Calculations on a two-dimensional crystal of WMoS4 (strained +1% along both in-plane axes) with HSE06@PBE yield a theoretical smallest valence-to-conduction band gap at the same k-point of 2.168 eV. Calculations on nitratine (sodium nitrate) ((0001)-plane biaxial strain: +1.5%, cell clamped out of plane) with HSE06@PBE yield a theoretical smallest valence-to-conduction band gap at the same k-point of 5.438 eV. With GW (G0W0@PBE), we obtain for trigonal Mg3SSe2 (space group P3m1, #156) a theoretical smallest valence-to-conduction band gap at the same k-point of 3.893 eV. With MS2, we obtain for tetragonal MgSn5O6 (space group P4mm, #99) (under biaxial strain of -0.8% in the (001) plane) a theoretical smallest valence-to-conduction band gap at the same k-point of 1.353 eV. Calculations on GaBN2 (space group P-62m) with rSCAN yield a theoretical smallest valence-to-conduction band gap at the same k-point of 2.830 eV. Calculations on MgScS2I (space group I-4m2) (on the lattice of MgScSe2I) with r²SCANh yield a theoretical smallest valence-to-conduction band gap at the same k-point of 3.108 eV. Calculations on GeSiO4 (space group F-43m) with HSE06 yield a theoretical smallest valence-to-conduction band gap at the same k-point of 6.239 eV. Calculations on rhombohedral RbLiTa2O6 (space group R32, #155) (at the lattice parameters of KLiTa2O6) with HSE06@PBE yield a theoretical smallest valence-to-conduction band gap at the same k-point of 4.280 eV. Calculations on orthorhombic NaLiCu2Se2 (space group Immm, #71) ((001)-plane biaxial strain: +2%, cell clamped out of plane) with r²SCAN yield a theoretical smallest valence-to-conduction band gap at the same k-point of 1.161 eV. With PBE+D3(BJ), we obtain for trigonal Al2PSb (space group P3m1, #156) (under uniaxial strain of -1% in the [11-20] direction) a theoretical smallest valence-to-conduction band gap at the same k-point of 0.249 eV. Calculations on trigonal silicon carbide (SiC) (space group P3m1, #156) with PW91 yield a theoretical smallest valence-to-conduction band gap at the same k-point of 2.892 eV. In the lab, SiC (3C, F-43m) shows a smallest direct gap of 6.0 eV (298 K). Calculations on orthorhombic Ti2N2S (space group Cmc2_1, #36) (at 2 GPa) with PBEsol yield a theoretical smallest valence-to-conduction band gap at the same k-point of 1.604 eV. Calculations on rhombohedral silver bismuth sulfide (AgBiS2) (space group R-3m, #166) (under uniaxial strain of +1.2% in the [11-20] direction) with HSE06@PBE yield a theoretical smallest valence-to-conduction band gap at the same k-point of 1.658 eV. Calculations on orthorhombic LiTiPO5 (space group Pnma, #62) with HSE03 yield a theoretical smallest valence-to-conduction band gap at the same k-point of 4.989 eV. Calculations on orthorhombic zirconium titanate (ZrTiO4) (space group Pmn2_1, #31) (strained +6.75% in shear between [100] and [010]) with HSE06+D3(BJ) yield a theoretical smallest valence-to-conduction band gap at the same k-point of 5.031 eV. In the lab, unstrained ZrTiO4 (alloy, Pbcn) shows a band gap of 3.65 eV (diffuse reflectance at room temperature). With PBE0@PBE, we obtain for Ga2AlInO6 (space group R3) (at 4 GPa) a theoretical smallest valence-to-conduction band gap at the same k-point of 5.285 eV. With HSEsol, we obtain for rutile-type nickel fluoride a theoretical smallest valence-to-conduction band gap at the same k-point of 5.727 eV and a maximum local spin moment of 1.771 Bohr magnetons. In experiments on NiF2 (P42/mnm), the band gap is 9.0 eV and the ordered moment is 1.99 μB (rutile, powder, for Ni, neutron diffraction). With HSE06@PBE, we obtain for orthorhombic calcium hydride a theoretical smallest valence-to-conduction band gap at the same k-point of 5.032 eV. With PBEsol, we obtain for ScTaO4 (space group P-4m2) (at 3 GPa) a theoretical smallest valence-to-conduction band gap at the same k-point of 2.977 eV. With r²SCAN, we obtain for ZrP2S6 (space group Fdd2) (on the lattice of TiP2S6) a theoretical smallest valence-to-conduction band gap at the same k-point of 2.390 eV. Calculations on hexagonal WSnS4 (space group P-6m2, #187) (under biaxial strain of +1.2% in the (0001) plane) with HSE06 yield a theoretical smallest valence-to-conduction band gap at the same k-point of 1.498 eV. Calculations on tetragonal BaPbHf2O6 (space group P4/mmm, #123) with SCAN yield a theoretical smallest valence-to-conduction band gap at the same k-point of 3.733 eV. With RPBE+D3, we obtain for monoclinic MgSnO2 (space group P2_1/m, #11) a theoretical smallest valence-to-conduction band gap at the same k-point of 2.421 eV. With PBE+D3(BJ), we obtain for rhombohedral In2SeS (space group R3m, #160) (under uniaxial strain of +0.75% in the [0001] direction) a theoretical smallest valence-to-conduction band gap at the same k-point of 0.539 eV. Calculations on monoclinic zinc tungstate (ZnWO4) (space group P2/c, #13) ((100)-plane biaxial strain: +2%, cell clamped out of plane) with PBE0@PBE yield a theoretical smallest valence-to-conduction band gap at the same k-point of 5.316 eV. With PBEsol, we obtain for trigonal InBN2 (space group P3m1, #156) a theoretical smallest valence-to-conduction band gap at the same k-point of 0.809 eV. Calculations on alpha-quartz silica (space group P3_221, #154) with WC yield a theoretical smallest valence-to-conduction band gap at the same k-point of 6.040 eV. Experiment gives SiO2 (P42/mnm) an optical gap of 8.75 eV (single crystal, 290 K, optical absorption threshold). Calculations on rhombohedral CdZn2In2O6 (space group R3m, #160) with HSE06 yield a theoretical smallest valence-to-conduction band gap at the same k-point of 1.890 eV. With GW (G0W0@PBE), we obtain for magnesium oxide (MgO) (under biaxial strain of -1.5% in the (111) plane) a theoretical smallest valence-to-conduction band gap at the same k-point of 7.458 eV. Measurements on unstrained MgO (Fm-3m) find a band gap of 7.8 eV. With PBE0@PBE, we obtain for a two-dimensional crystal of HfSn2S5Se (strained -1.2% along both in-plane axes) a theoretical smallest valence-to-conduction band gap at the same k-point of 2.672 eV. With r²SCAN, we obtain for a two-dimensional crystal of InGaSe2 a theoretical smallest valence-to-conduction band gap at the same k-point of 2.002 eV. Calculations on titanium dioxide-II (space group Pbcn, #60) with PBE yield a theoretical smallest valence-to-conduction band gap at the same k-point of 2.621 eV. In the lab, TiO2 (anatase, I41/amd) shows a smallest direct gap of 3.5 eV.